crystal & symmetry & case & method & remark & highest zone-center phonon frequency [cm-1] & experiment \\
\hline
GaAs & - & ε_[111] = +2.4%, uniaxial & GFN1-xTB (tight binding) & without LO-TO splitting & 211 & unstrained GaAs (F-43m): highest zone-centre phonon 269.1 cm⁻¹ (polycrystal, 295 K, micro-Raman) \\
rhombohedral Zr$_2$NaAsTe$_2$ & R$\bar{3}$m & - & DFT-PBEsol & without LO-TO splitting & 254 & - \\
rhombohedral Sn$_3$TeSe$_5$ & R3 & (0001) plane strained biaxially by +0.75% & DFT (LDA) & without LO-TO splitting & 230 & - \\
ZrAl3-type InPd$_3$ & I4/mmm & ε_[001] = +2%, uniaxial & DFT-r2SCAN & without LO-TO splitting & 197 & - \\
orthorhombic PtV$_5$ & Cmmm & - & PET-OMat-S (machine-learned potential) & without LO-TO splitting & 284 & - \\
monoclinic Cd$_4$SSe$_2$Te & C2/m & - & PET-OMAD-S (machine-learned potential) & without LO-TO splitting & 193 & - \\
Cr3Si-type PtTa$_3$ & - & - & DFT-HSE06 & without LO-TO splitting & 273 & - \\
tetragonal NbZrSb & I4/mmm & (100) plane strained biaxially by +2% & DFT-PBEsol & without LO-TO splitting & 241 & - \\
MgBeGe2P4 & I-4 & -2% biaxial strain in the (110) plane & DFT-HSE06 & without LO-TO splitting & 555 & - \\
tetragonal Al$_3$Cu$_3$NbTa & P4mm & (001)-plane biaxial strain: +3%, cell clamped out of plane & PET-OMAD-S (machine-learned potential) & without LO-TO splitting & 303 & - \\
CaF2-type Al$_2$Pt & - & - & DFT-r2SCAN & without LO-TO splitting & 297 & - \\
tetragonal Mg$_3$BN$_3$ & P4/mmm & - & MACE-MPA-0 (machine-learned potential) & without LO-TO splitting & 1762 & - \\
1T-SiTe$_2$ & P$\bar{3}$m1 & ε_[11$\bar{2}$0] = +1%, uniaxial & BEEF-vdW & without LO-TO splitting & 297 & - \\
tetragonal SnRhIrTi & I$\bar{4}$m2 & - & SevenNet-0 (machine-learned potential) & without LO-TO splitting & 175 & - \\
GeBiTe3 & R-3 & on the lattice of GeSbTe3 & rVV10 & without LO-TO splitting & 266 & - \\
rhombohedral HgPAs & R3m & - & PET-OMat-S (machine-learned potential) & doubtful: it relaxed to a cell whose proportions differ from the given one's by over 8%; without LO-TO splitting & 414 & - \\
rhombohedral Al$_7$P$_2$As$_3$Sb$_2$ & R3m & - & DFT-r2SCAN & without LO-TO splitting & 447 & - \\
tI16-B$_2$CO & - & - & DFT-r2SCAN & without LO-TO splitting & 1226 & - \\
orthorhombic Hg$_2$BeO$_3$ & Imm2 & - & DFT-PBEsol & without LO-TO splitting & 721 & - \\
tetragonal Ni$_2$ReTi$_3$ & P4/mmm & ε_[100] = -1.5%, uniaxial & DFT-HSE06 & without LO-TO splitting & 331 & - \\
tetragonal Al$_3$BN$_2$P$_2$ & P$\bar{4}$m2 & (001) plane strained biaxially by +2.4% & PET-OMat-S+D3(BJ) (machine-learned potential) & without LO-TO splitting & 699 & - \\
HfNb3C4 & Pm-3m & - & DFT-r2SCAN & without LO-TO splitting & 641 & - \\
monoclinic Cu$_2$Pt & C2/m & - & DFT-PBEsol & without LO-TO splitting & 240 & - \\
hexagonal AlRbPH & P6$_3$mc & (0001) plane strained biaxially by -1.5% & DFT-HSE06 & without LO-TO splitting & 1706 & - \\